Calculated properties

| crystal | symmetry | case | method | remark | result | experiment |
|---|---|---|---|---|---|---|
| Heusler MnCo2Si | - | +4.5% biaxial strain in (110), no Poisson relaxation | MACE-MPA-0 (machine-learned potential) | - | wavenumber of the lowest-lying optical phonon at the Brillouin zone centre (negative if imaginary) 168.8 cm-1 | - |
| Cd4HgS4Te | Imm2 | +2% biaxial strain in (001), no Poisson relaxation | DFT-PBEsol | - | E_strain 7.637 meV atom⁻¹; ⟨σ∥⟩ (tension positive) 2.207 GPa | - |
| MgZrIrAl | F-43m | - | GW (G0W0 from PBE) | - | calculated energy gap 1.3 eV | - |
| K2NaH2F | Cm | +1.2% equibiaxial strain in (001) | GW (G0W0 from r2SCAN) | - | calculated lowest direct bandgap 6.357 eV | - |
| Zn2Sn2BiP2As | C2 | - | HISS | - | effective mass of electrons 0.07 m_e | - |
| Lu2Mn3NiSi4 | C222 | - | MACE-MPA-0 (machine-learned potential) | - | arithmetic mean of the Voigt and Reuss shear moduli 65.73 GPa; VRH Young's modulus 166.3 GPa; isotropic Poisson ratio (VRH) 0.265; polycrystalline P-wave velocity 5.231 km s⁻¹; isotropic aggregate VS 2.958 km s⁻¹; θD from the mean sound velocity 395.7 K | - |
| In6GaP2As5 | R3m | - | PET-OMAD-S (machine-learned potential) | - | wavenumber of the lowest-lying optical phonon at the Brillouin zone centre (negative if imaginary) 25.24 cm-1; isotropic average of the lattice thermal conductivity tensor at room temperature 12.49 W m-1 K-1; in-plane (⊥ c) lattice thermal conductivity at room temperature 12.94 W m-1 K-1; κph ∥ c at room temperature 11.57 W m-1 K-1; direction-averaged lattice contribution to the thermal conductivity at room temperature with every element isotopically pure 12.52 W m-1 K-1 | - |
| Ga3AlN4 | I-42m | -3% uniaxial strain along [001] | B1WC | - | calculated lowest direct bandgap 3.498 eV | Ga3AlN4 (alloy, P63mc): band gap = 3.95 eV (film, 106 nm, 300 K, spectroscopic ellipsometry) |
| ZrVW2 | P4/mmm | - | DFT-HSE06 | without LO-TO splitting | maximum zone-center phonon frequency (no LO-TO splitting) 299 cm-1 | - |
| ZnN6 | C2 | +3% uniaxial strain along [100], other dimensions held | DFT-r2SCAN | - | average nearest-neighbor distance 1.280 Å; shortest center-to-vertex distance in the N coordination polyhedron 1.133 Å; largest N–ligand distance in the first coordination shell 1.225 Å | - |
| Zr2RuZn | P4/mmm | - | DFT-HSE06 | - | calculated energy gap 0.0 eV | - |
| Cd3Zn5O8 | P3m1 | - | DFT-r2SCAN | without LO-TO splitting | maximum zone-center phonon frequency (no LO-TO splitting) 581 cm-1 | - |
| Sn2SiS2Se4 | P3m1 | - | r2SCAN+D3(BJ) | - | hole effective mass (harmonic mean over directions) 0.565 m_e | - |
| BaGa2Se2Te2 | Cccm | - | rev-vdW-DF2 | - | ΔHf -1.0 eV/atom | - |
| TiRuRhAl | F-43m | - | DFT (LDA) | - | ΔHf -1.0 eV/atom | - |
| scheelite-type lutetium vanadate | - | -2.4% equibiaxial strain in (110) | DFT-PBEsol | without LO-TO splitting | maximum zone-center phonon frequency (no LO-TO splitting) 852 cm-1 | unstrained LuVO4 (I41/a): highest zone-centre phonon = 830 cm⁻¹ (Raman) |